{"formula": "HfTaRh6", "sg": "P4/mmm", "xc": "BEEF-vdW", "volume [Å³ per atom]": 15.2}
{"formula": "ordered PbS0.5Se0.5", "sg": "C2/m, #12", "case": "-3% (001) biaxial strain", "xc": "PET-OMAD-S (machine-learned potential)", "remark": "without LO-TO splitting", "highest zone-center phonon frequency [cm⁻¹]": 207}
{"formula": "Ag2GaBS4", "sg": "I-4", "xc": "DFT (r2SCAN)", "lowest optical phonon at the zone centre (negative if imaginary) [cm⁻¹]": 33.96, "mean lattice thermal conductivity at 300 K [W/(m K)]": 1.088, "lattice thermal conductivity across the c axis at 300 K [W/(m K)]": 1.156, "mean lattice thermal conductivity at 300 K with a single isotope of each element [W/(m K)]": 1.095}
{"formula": "Sc2C", "sg": "P-3m1", "xc": "r²SCAN+D3(BJ)", "density of states within about 0.2 eV of the Fermi level [states/eV per atom]": 0.753, "mean Fermi velocity [10⁵ m/s]": 2.214}
{"formula": "CdI2-type silicon disulfide", "case": "+0.75% strain applied along the [11-20] axis", "xc": "PET-OMAD-S+D3(BJ) (machine-learned potential)", "remark": "without LO-TO splitting", "highest zone-center phonon frequency [cm⁻¹]": 575, "experiment": "unstrained SiS2 (bulk chain structure of edge-sharing tetrahedra, Ibam): highest zone-centre phonon 630 cm⁻¹ (Raman)"}
{"formula": "CaZnO2", "sg": "Pnma, #62", "xc": "r²SCAN+D3(BJ)", "formation energy [eV per atom]": -2.44}
{"formula": "K2HgSiS3Se", "sg": "Cm", "xc": "DFT-PBEsol", "static dielectric constant": 10.6}
{"formula": "YGaF6", "sg": "R-3", "xc": "DFT-PBEsol", "bulk modulus [GPa]": 9}
{"formula": "Co4PtAl5", "sg": "P4/mmm", "case": "+1.12% shear strain between [110] and [001]", "xc": "TASK", "density of states within about 0.2 eV of the Fermi level [states/eV per atom]": 0.270}
{"formula": "AuAsTe4", "sg": "C2/m, #12", "xc": "DFT (r2SCAN)", "formation energy [eV per atom]": 0.02}
{"formula": "In7As2Sb5", "sg": "R3m, #160", "xc": "DFT-PBEsol", "formation energy [eV per atom]": -0.09}
{"formula": "cubic perovskite KTO", "case": "initial space group: Pm-3m", "xc": "DFT-PBEsol", "lowest optical phonon at the zone centre (negative if imaginary) [cm⁻¹]": 49.66}
{"formula": "HfScZn2", "sg": "Fm-3m, #225", "xc": "PET-OMAD-S (machine-learned potential)", "remark": "without LO-TO splitting", "highest zone-center phonon frequency [cm⁻¹]": 231}
{"formula": "Pb4MgTeSe4", "sg": "I4/m, #87", "case": "fixed Pb4CdTeSe4 cell", "xc": "DFT (r2SCAN)", "mean distance to the nearest neighbour [Å]": 2.897, "mean distance from the Mg site to its 6 nearest neighbours [Å]": 2.913}
{"formula": "MnAlF5", "sg": "Immm, #71", "case": "+0.8% (100) biaxial strain", "xc": "DFT (r2SCAN)", "volume [Å³ per atom]": 12.3, "experiment": "unstrained MnAlF5 (Cmcm): volume 12.03 Å³/atom (diffraction)"}
{"formula": "Cs2BaCd2Se4", "sg": "C2/m, #12", "case": "+3.6% strain applied along the [100] axis", "xc": "DFT-PBEsol", "volume [Å³ per atom]": 34.9}